First-principles data

C₇H₄BrNO (P2₁, no. 4), at 1 GPa | HSE06+D3 | lattice constant a 3.747 Å | lattice constant b 9.396 Å | lattice constant c 8.891 Å | density 2.122 g/cm³ | mean distance to the nearest neighbour 1.230 Å | shortest distance from C to its first shell of neighbours 1.078 Å; vs observed: C7H4BrNO (P21): a = 3.826, b = 9.615, c = 8.996 Å (single crystal, 100 K, single-crystal diffraction, on the paper's own axes)
delta-Al₃Pd₂, -2% uniaxial strain along [1-100] | r²SCAN | lattice constant a 4.163 Å | lattice constant c 5.178 Å | density 6.195 g/cm³ | mean distance to the nearest neighbour 2.524 Å | shortest distance from Al to its first shell of neighbours 2.524 Å | longest distance from Al to its first shell of neighbours 3.060 Å; vs observed: unstrained Al3Pd2 (P-3m1): a = 4.227, c = 5.167 Å; unstrained Al3Pd2 (P-3m1): density 6.132 g/cm³ (X-ray)
LaMnRh₂Y (Pmmm, no. 47) | r²SCAN | lattice constant a 4.199 Å | lattice constant b 5.963 Å | lattice constant c 8.534 Å | density 7.593 g/cm³ | mean distance to the nearest neighbour 2.759 Å
HLiSeZn (R-3m, no. 166) | HSE06 | lattice constant a 3.882 Å | lattice constant c 30.04 Å | density 3.871 g/cm³ | mean distance to the nearest neighbour 2.070 Å
Fe₆GaTl (P4/mmm, no. 123), -1.5% biaxial strain in the (001) plane | PBEsol | lattice constant a 3.686 Å | lattice constant c 7.374 Å | density 10.10 g/cm³ | mean distance to the nearest neighbour 2.546 Å | shortest distance from Tl to its first shell of neighbours 2.607 Å | longest distance from Tl to its first shell of neighbours 2.690 Å
Ti2SnPtS8 (P3m1), -1.6% biaxial strain in the (0001) plane | r²SCAN+rVV10 | lattice constant a 3.460 Å | lattice constant c 23.04 Å | density 4.630 g/cm³ | mean distance to the nearest neighbour 2.439 Å | shortest distance from Pt to its first shell of neighbours 2.372 Å | longest distance from Pt to its first shell of neighbours 2.374 Å
Ni2AuZn (I4/mmm), -1.5% biaxial strain in the (001) plane | r²SCAN | lattice constant a 3.779 Å | lattice constant c 7.167 Å | density 12.32 g/cm³ | mean distance to the nearest neighbour 2.604 Å | shortest distance from Zn to its first shell of neighbours 2.604 Å | longest distance from Zn to its first shell of neighbours 2.672 Å
Zr6PdSe2 (P-62m) | r²SCAN | lattice constant a 7.523 Å | lattice constant c 3.696 Å | density 7.439 g/cm³ | mean distance to the nearest neighbour 2.791 Å | shortest distance from Pd to its first shell of neighbours 2.669 Å | longest distance from Pd to its first shell of neighbours 2.669 Å
Rb₂Sb₂Se₃Te (P1, no. 1) | HSE06 | lattice constant a 6.909 Å | lattice constant b 7.252 Å | lattice constant c 7.366 Å | density 4.066 g/cm³ | mean distance to the nearest neighbour 2.813 Å
Hf4C2GeZn (P-6m2) | r²SCAN | lattice constant a 3.279 Å | lattice constant c 13.81 Å | density 11.32 g/cm³ | mean distance to the nearest neighbour 2.427 Å
H₆MgSr₂ (P-3m1, no. 164), +2% uniaxial strain along [11-20] | HSE06 | lattice constant a 5.485 Å | lattice constant c 4.169 Å | density 3.109 g/cm³ | mean distance to the nearest neighbour 2.084 Å | shortest distance from H to its first shell of neighbours 1.937 Å | longest distance from H to its first shell of neighbours 1.961 Å; vs observed: unstrained H6MgSr2 (P-3m1): a = 5.561, c = 4.171 Å (293 K, powder diffraction)
Al₂Ga₃N₃P₂ (Cm, no. 8) | r²SCAN | lattice constant a 17.78 Å | lattice constant b 3.425 Å | lattice constant c 4.829 Å | density 4.297 g/cm³ | mean distance to the nearest neighbour 2.019 Å | β of the conventional cell 105.2 °
AuCu₂La (Amm2, no. 38) | r²SCAN | lattice constant a 7.188 Å | lattice constant b 4.251 Å | lattice constant c 9.976 Å | density 10.09 g/cm³ | mean distance to the nearest neighbour 2.686 Å | shortest distance from Au to another atom 2.689 Å
reidite (zirconium silicate) (I4₁/a, no. 88), at 4 GPa | HSE06 | lattice constant a 4.711 Å | lattice constant c 10.41 Å | density 5.269 g/cm³ | mean distance to the nearest neighbour 1.725 Å | shortest distance from Si to its first shell of neighbours 1.643 Å | longest distance from Si to its first shell of neighbours 1.643 Å; vs observed: ZrSiO4 (I41/a) at ambient pressure: a = 4.738, c = 10.506 Å; ZrSiO4 (reidite, scheelite type, I41/a) at ambient pressure: density 5.16 g/cm³
HgSbAs (R3m) | rev-vdW-DF2 | lattice constant a 3.914 Å | lattice constant c 19.51 Å | density 7.647 g/cm³ | mean distance to the nearest neighbour 2.904 Å | shortest distance from Hg to another atom 3.261 Å
Bi₂In₆PSb₃ (Cm, no. 8), +3% uniaxial strain along [001] | r²SCAN | lattice constant a 24.00 Å | lattice constant b 4.558 Å | lattice constant c 8.204 Å | density 5.944 g/cm³ | mean distance to the nearest neighbour 2.772 Å | shortest distance from Sb to its first shell of neighbours 2.810 Å
B₄Ti₃V (Cm, no. 8), +1.5% uniaxial strain along [100] | r²SCAN | lattice constant a 6.528 Å | lattice constant b 6.028 Å | lattice constant c 4.482 Å | density 4.807 g/cm³ | mean distance to the nearest neighbour 2.063 Å | shortest distance from V to its first shell of neighbours 2.319 Å
Ba2SrS3 (P-3m1) | r²SCAN | lattice constant a 4.449 Å | lattice constant c 10.93 Å | density 4.063 g/cm³ | mean distance to the nearest neighbour 3.131 Å
Fe₂NiPd₈ (C2/m, no. 12) | r²SCAN | lattice constant a 13.66 Å | lattice constant b 3.929 Å | lattice constant c 6.105 Å | density 10.81 g/cm³ | mean distance to the nearest neighbour 2.621 Å | β of the conventional cell 106.8 °
Fe₂MnNiPt₂ (P4/mmm, no. 123) | r²SCAN (remark: not the ground state) | lattice constant a 2.749 Å | lattice constant c 10.67 Å | density 12.67 g/cm³ | mean distance to the nearest neighbour 2.599 Å
Rb4HfSe4 (I-42m) | HSE06 | lattice constant a 8.113 Å | density 3.031 g/cm³ | mean distance to the nearest neighbour 2.885 Å | shortest distance from Hf to its first shell of neighbours 2.520 Å | longest distance from Hf to its first shell of neighbours 2.520 Å
Ag₂Au₂BaSe₈Sn₂Sr (P2, no. 3) | HSE06 | lattice constant a 7.013 Å | lattice constant b 8.250 Å | lattice constant c 8.038 Å | density 6.096 g/cm³ | mean distance to the nearest neighbour 2.596 Å | β of the conventional cell 93.66 °
BaIrO₆Rh (P312, no. 149), at 4 GPa | r²SCAN | lattice constant a 5.261 Å | lattice constant c 5.367 Å | density 6.821 g/cm³ | mean distance to the nearest neighbour 2.014 Å | shortest distance from O to its first shell of neighbours 1.935 Å | longest distance from O to its first shell of neighbours 1.952 Å
Co₅Ge (P-3m1, no. 164), at 2.5 GPa | r²SCAN | lattice constant a 3.982 Å | lattice constant c 4.890 Å | density 9.084 g/cm³ | mean distance to the nearest neighbour 2.412 Å | shortest distance from Ge to its first shell of neighbours 2.434 Å | longest distance from Ge to its first shell of neighbours 2.445 Å